First-principles data

We ran MACE-MPA-0 (machine-learned potential) on FeIr2Ni8 in C2/m and found that its atomic volume is 11.8 Å^3/atom.
We ran GGA-PBEsol on Be4SO3 in Imma, orthorhombic and found that its atomic volume is 8.9 Å^3/atom.
When CsRbNb2N4 in F-43m, cubic is calculated with PET-OMAD-S (machine-learned potential), the atomic volume is 21.8 Å^3/atom.
In experiments on TiGe2 (Fddd), the volume is 15.97 Å³/atom (diffraction). We ran SevenNet-0 (machine-learned potential) on C54 TiGe2 in Fddd and found that its atomic volume is 16.2 Å^3/atom.
When Cu4SnPb7 in P-43m, cubic is calculated with GGA-PBEsol, the atomic volume is 24.2 Å^3/atom.
We ran HSE on SnGeO4 in I41md, tetragonal and found that its atomic volume is 10.7 Å^3/atom.
When Sr6SiGeN6 in R3, rhombohedral is calculated with GGA-PBEsol, the atomic volume is 18.3 Å^3/atom.
When CsK2InF4 in Cm, monoclinic is calculated with PET-MAD-S 1.6+D3(BJ) (machine-learned potential), the atomic volume is 22.0 Å^3/atom.
We ran r²SCAN on Sc2ZrNiCu2AlGa2 in Amm2, orthorhombic and found that its atomic volume is 16.1 Å^3/atom.
We ran r²SCAN on TiFeAl2 in F-43m and found that its atomic volume is 13.3 Å^3/atom.
We ran r²SCAN on B8 AlP and found that its atomic volume is 15.9 Å^3/atom.
When TaMnCoGa in F-43m is calculated with r²SCAN, the atomic volume is 12.8 Å^3/atom.